Computed values

formula & symmetry & case & functional & remark & mean atomic volume [Å³/atom] & experimental value \\
\hline
CoPd7 & I4/mmm & - & EAM (force field) & - & 14.3 & - \\
triclinic Ge$_4$H$_6$Cl$_{10}$Si$_4$ & P$\bar{1}$ & - & r²SCAN+D3(BJ) & - & 22.9 & - \\
rhombohedral Cd$_3$Zn$_4$S$_5$Se$_2$ & R3m & - & MACE-MPA-0 (machine-learned potential) & - & 23.6 & - \\
monoclinic C$_8$H$_{10}$N$_2$O$_3$ & Cc & under an applied pressure of 4 GPa & PET-OMat-S+D3(BJ) (machine-learned potential) & - & 7.8 & C8H10N2O3 (Cc) at ambient pressure: volume 10.17 Å³/atom (223 K, diffraction) \\
rhombohedral Ga$_4$Al$_3$NAs$_6$ & R3m & - & PET-OMat-S (machine-learned potential) & - & 22.0 & - \\
ε-titanium monoxide & - & under biaxial strain of -1.5% in the (0001) plane & GFN1-xTB (tight binding) & - & 9.9 & unstrained TiO (Fm-3m): volume 9.11 Å³/atom (diffraction) \\
trigonal Hf$_2$CoCu$_3$Al$_2$ & P3m1 & - & GAM & - & 15.1 & - \\
orthorhombic AgTeS$_2$ & Pmn2$_1$ & under biaxial strain of -1% in the (010) plane & HSE06 hybrid DFT & - & 24.6 & - \\
tetragonal La$_3$Ni$_2$ & I4/mmm & - & DFT (PBEsol) & - & 24.2 & - \\
cubic TiAgF$_6$ & Fm$\bar{3}$m & - & r²SCAN-L & - & 16.8 & TiAgF6 (P-1): volume 14.10 Å³/atom (diffraction) \\
CoCr2TiSe6 & R3 & - & r2SCAN meta-GGA & - & 19.5 & - \\
orthorhombic TaPt$_2$Ni & Pmmn & - & EAM (force field) & - & 14.6 & - \\
monoclinic Al$_5$S$_6$ & C2/m & - & DFT (PBEsol) & - & 17.1 & - \\
Cd5Sn3 & P4/mmm & - & HSEsol & - & 23.4 & - \\
tetragonal ScTiPd$_6$ & P4/mmm & - & PET-OMat-S (machine-learned potential) & - & 15.6 & - \\
rhombohedral C$_3$H$_{12}$AlN & R3m & - & r²SCAN+D3(BJ) & doubtful: two programs disagree under rVV10 & 9.2 & - \\
Ge2HgS2Te & P-3m1 & - & r2SCAN meta-GGA & - & 22.3 & - \\
InSc2Ni & P4/mmm & - & DFT (PBEsol) & - & 18.5 & - \\
orthorhombic germanium monoxide & Cmce & - & r2SCAN meta-GGA & - & 15.4 & - \\
trigonal CsInVCl$_6$ & P312 & ferromagnetic alignment & DFT-LDA & - & 29.7 & - \\
tetragonal VNi & P4/mmm & - & HSE06 hybrid DFT & - & 11.5 & - \\
NaCl & R3m & +1.5% biaxial strain in the (11-20) plane & r2SCAN meta-GGA & - & 29.3 & unstrained NaCl (Fm-3m): volume 22.42 Å³/atom (295 K, diffraction) \\
monoclinic MnCo$_4$Pt & P2/m & - & r2SCAN meta-GGA & - & 12.3 & - \\
rhombohedral TaV$_2$MoO$_6$ & R3 & under biaxial strain of +1.6% in the (0001) plane & DFT (PBEsol) & doubtful & 10.4 & - \\